tetragonal Fe₂As
functional: PBE
a-axis length: 3.670 Å
c-axis lattice parameter: 5.784 Å
measured: a = 3.63, c = 5.98 Å (C38)

Ti₂ZrSrBa₂O₉ in #164
functional: MACE-MPA-0+D3(BJ) (machine-learned potential)
G_Hill: 99.86 GPa
modulus of elasticity (Hill average): 249.9 GPa
elastic stiffness constant C11: 303.9 GPa
elastic stiffness constant C12: 100.6 GPa
elastic stiffness constant C13: 99.53 GPa
elastic stiffness constant C33: 299.9 GPa

ordered Mg₀.₇₅Cd₀.₂₅O in #12
functional: PBE0@PBE
calculated Eg: 4.44 eV

ordered MoS₀.₅Se₁.₅ in #31, free-standing 2D crystal, 1 layer
functional: rev-vdW-DF2
heat of formation: -0.70 eV atom⁻¹

RbSO₂F in #11, (0 0 1) slab, 20.4 Å film
functional: PBE+D3(BJ)
ionization energy: 6.28 eV

ordered Al₀.₅In₀.₅ in #123
functional: SevenNet-0 (machine-learned potential)
remark: doubtful: the cell and its end members may not have kept one structure
ΔH_mix from the Fm-3m end members Al and In: 178.4 meV per atom

stishovite (SiO₂) in #136, oxygen-site fluorine, 1 in 16
functional: MS2
calculated widest band gap in the vicinity of the Fermi level: 4.756 eV
calculated E_gap (HOMO-LUMO): 0.000 eV
measured: undoped SiO2 (P42/mnm): optical gap 8.75 eV (single crystal, 290 K, optical absorption threshold)

NiFe₃P₂ in #31
functional: PET-OMat-S (machine-learned potential)
remark: without LO-TO splitting
maximum zone-center phonon frequency (no LO-TO splitting): 452 cm^-1